Computed values

Mg2CdZnO4 (P3m1, no. 156) / GW (G0W0@PBE) / theoretical E_g (direct) 1.765 eV
Hf2CGe (Imm2, no. 44) / r2SCAN meta-GGA / D(E) averaged from about 0.2 eV below to about 0.2 eV above E_F 0.664 states/eV per atom / mean Fermi velocity ⟨v_F⟩ 3.467 10⁵ m/s
TiBiSc2O6 (R32) / DFT (PBE) (remark: doubtful) / D(E) averaged from about 0.2 eV below to about 0.2 eV above E_F 0.272 states/eV per atom / spin polarization near the Fermi level 21.06 %
Ge2SiN4 (I-42d, no. 122), +2% (001) biaxial strain / MACE-MPA-0 (machine-learned potential) / E(ε) − E(0) 8.041 meV per atom / mean in-plane stress (negative in compression) 5.880 GPa
antiperovskite Cu3AgN / PET-OMat-S (machine-learned potential) / formation energy 0.22 eV atom⁻¹
Sr2MnFeO6 (P4/mmm, no. 123), -0.8% (100) biaxial strain / PW91 / D(E) averaged from about 0.2 eV below to about 0.2 eV above E_F 0.216 states/eV per atom / spin polarization near the Fermi level 47.31 % / maximum local spin moment 3.062 Bohr magnetons / E(ε) − E(0) 1.645 meV per atom / mean in-plane stress (negative in compression) -2.800 GPa
YCuSe2 (P21/c, no. 14), (100) in-plane biaxial strain of +3%, no out-of-plane cell relaxation / DFT (PBEsol) / hole effective mass m_h* harmonically averaged over directions 0.275 m₀ / E(ε) − E(0) 19.00 meV per atom / mean in-plane stress (negative in compression) 4.746 GPa
YNbO4 (P-4m2, no. 115) / HSE03 / theoretical E_g (direct) 3.162 eV [observed: YNbO4 (C2/c): optical gap = 4.4 eV (at an unstated temperature, from Tauc plots of transmittance, on a single crystal)]
InN / DFT (PBEsol) / theoretical band gap 0.00 eV [observed: band gap = 0.7 eV (wurtzite, 298 K, approximate)]
chalcopyrite CuInSe2 (I-42d, no. 122) / PBE+D3 / atomic volume 24.4 Å³/atom [observed: volume = 24.29 Å³/atom (diffraction)]
LaFeGa2O6 (I-42m, no. 121) / PBE+U / total magnetic moment per atom 0.50 μ_B/atom
HfZr3O8 (Amm2, no. 38), +0.5% (010) biaxial strain / rSCAN (remark: doubtful) / hole effective mass m_h* harmonically averaged over directions 1.287 m₀